Formula; Space group; Functional; Remark; Result; lab value
Tl2O; R-3m; LDA; -; "unit cell dimension a 3.442 angstrom; lattice constant c 37.118 angstrom"; a = 3.516, c = 37.67 Å (trigonal)
olivine-type Mg2GeSe4; -; B3LYP; -; E_f -1.0 eV atom⁻¹; -
Mn3O4; No. 141; r2SCAN+U; with HSE06's ε∞; maximum phonon frequency at Γ with the non-analytical term correction 705 1/cm; -
Pd2ZrIn; No. 225; PBEsol; -; E_f -0.7 eV atom⁻¹; -
OsGe2; C2/m; LAK; -; V/N 16 Å3/atom; -
NdAlGe; No. 109; LAK; -; V/N 23 Å3/atom; -
alpha-VIr; -; rVV10; -; "unit cell dimension a 5.867 angstrom; lattice constant b 6.806 angstrom; lattice constant c 2.833 angstrom"; a = 5.791, b = 6.756, c = 2.796 Å (diffraction, on the paper's own axes)
SrMgF4; No. 4; BEEF-vdW; -; V/N 14 Å3/atom; volume = 13.31 Å³/atom (298 K, diffraction)
Cd2Re2O7; No. 227; r2SCAN+D4; -; V/N 12 Å3/atom; volume = 12.13 Å³/atom (diffraction)
ICl; No. 14; optB86b-vdW; -; E_f -0.3 eV atom⁻¹; formation enthalpy = -8.4 kcal/mol, or -0.182 eV/atom (298 K)
PbCu2O2; No. 15; r2SCAN+D3; -; V/N 15 Å3/atom; volume = 15.08 Å³/atom (diffraction)
brucite (Mg(OH)2); -; r2SCAN0; -; optical permittivity ε_opt 2.38; electronic permittivity = 2.5 (brucite, single crystal, along c, square of measured refractive index)